| formula | symmetry | experiment | theory | mean atomic volume [Å³ per atom] |
|---|---|---|---|---|
| Lu$_2$O$_7$Si$_2$ | P2$_1$/m, #11 | Lu2O7Si2 (C2/m): volume = 12.51 Å³/atom (293 K, diffraction) | DFT-r2SCAN | 12 |